First-principles data

At the r²SCAN level, triclinic Mg4SnGeSi2N8 in P1 (remark: doubtful: it includes the strain energy of another functional's geometry) shows an energy of mixing from Mg2GeSiN4 and Mg2SnSiN4 in the Pc structure of 8.019 meV/atom.
According to GGA-PBE, the (010) orthorhombic CrAs surface in Pnma (film thickness 7.2 Å) has a mean distance to the nearest neighbour of 2.465 Å, a distance between the film's outermost nuclei of 5.818 Å and a shortest distance between two atoms of 2.428 Å.
According to GGA-PBE, an ultrathin sheet of tetragonal LiOH in P4/nmm (1 monolayer) (remark: doubtful: it includes the strain energy of another functional's geometry) has an energy of formation of -1.5 eV per atom.
According to r²SCAN, the (010) orthorhombic GaAlP2 surface in Pmc21 (film thickness 13.3 Å) has an ionization potential of 5.6 eV.
At the GGA-PBEsol level, a silver-for-silicon substitution (site 1 of 2) in tetragonal SiO2 in I-4m2 (10% Ag-doped) shows a mean distance from the doped site to its 4 nearest neighbours of 1.956 Å and a change in volume per atom of 0.104 %.
According to GGA-PBEsol, the (001) monoclinic CoIr2 surface in C2/c (film thickness 6.5 Å) (remark: doubtful) has a net moment of 0.6 μB per atom.
According to GGA-PBEsol, a (100)-oriented film of CoNiSi4 (thickness ≈ 8 Å, indexed as {110} in the underlying cubic cell) has a work function of 5.0 eV.
According to DFT-LDA, cubic CsRbNaScF6 in F-43m has a mean electron mass of 6.28 electron masses.
At the rSCAN level, a (100)-oriented film of HfZrSi2 (thickness ≈ 11 Å, indices referred to the ordered cell, Ta substituted for the outermost Zr) shows a work function of 4.2 eV.
According to r²SCAN, an ultrathin sheet of trigonal ZrSSe in P3m1 (2-layer stack) has a mean electron mass of 0.48 electron masses.
At the DFT-LDA level, the (11-20) surface of B2NP in R3m (7.2 Å film) shows an ionization potential of 5.2 eV.
According to GGA-PBEsol, the (0001) hexagonal Hg3Li surface in P63/mmc (film thickness 9.6 Å) has a work function of 4.0 eV.
According to GGA-PBE, an arsenic-for-sulfur substitution (site 2 of 3) in orthorhombic Sn2S3Se in Imm2 (1 of 12 replaced) (remark: doubtful: it includes the strain energy of another functional's geometry) has a substitution energy of 1.6 eV.
In experiments on Te (P3121), the band gap is 0.33 eV (298 K). According to HSE, trigonal Te in P3121 has a calculated smallest direct gap of 0.597 eV.
At the GGA-PBE level, a tin-for-lead substitution in rhombohedral Li4Au2GaPb in R3m (1 of 4 replaced) shows a substitution energy of -0.5 eV.
According to GGA-PBE, a (10-10)-oriented film of ZnO (≈14 Å thick, Zn → Ni substitution at the outermost Zn sites) has a mean distance to the nearest neighbour of 1.948 Å, a height between the outermost atoms of 12.12 Å and a distance from a replaced site to the nearest atom of the rest of the film of 1.820 Å.
According to GGA-PBE, a lead-for-gallium substitution in rhombohedral Fe3GaO6 in R3 (1 of 4 replaced) has a lattice constant a of 5.108 Å, a lattice constant c of 13.96 Å, a mean distance from the doped site to its 6 nearest neighbours of 2.262 Å and a change in volume per atom of 3.402 %.
At the GGA-PBEsol level, a neutral lithium-site vacancy (site 2 of 3) in layered Li2MnO3 (calculated in a cell of 36 atoms) shows a mean outward shift of the defect site's first shell of neighbours of 0.043 Å and a largest shift of a host atom of 0.119 Å.
At the GGA-PBE level, the (001) monoclinic Ni3In2Bi2 surface in C2/m (film thickness 15.6 Å) shows a mean distance to the nearest neighbour of 2.640 Å, a distance between the film's outermost nuclei of 14.06 Å and a shortest distance between two atoms of 2.492 Å.
In the lab, undoped SnS2 (4-layer polytype, P63mc) shows a band gap of 2.22 eV (optical absorption). According to optB88-vdW, an oxygen-for-sulfur substitution (site 2 of 2) in 4H-SnS2 (1 of 16 replaced) has a calculated widest gap near the Fermi level of 0.807 eV and a calculated gap between filled and empty levels of 0.807 eV.
According to DFT-LDA, a sheet of Sn4Se5S3 has an ionization potential of 6.3 eV.
In experiments on SnO2 (P42/mnm), the electron affinity is 5 eV. At the HSE06@PBE level, a sheet of SnO2 in P-3m1 (3 layers) shows an electron affinity of 6.0 eV.
According to GGA-PBEsol, the (110) tetragonal TaO2 surface in I41/amd (film thickness 7.1 Å) has a density of states within about 0.2 eV of the Fermi level of 0.139 states/eV per atom.
At the GGA-PBEsol level, HfGeSi2O8 in I-4m2 shows a calculated band gap of 1.6 eV.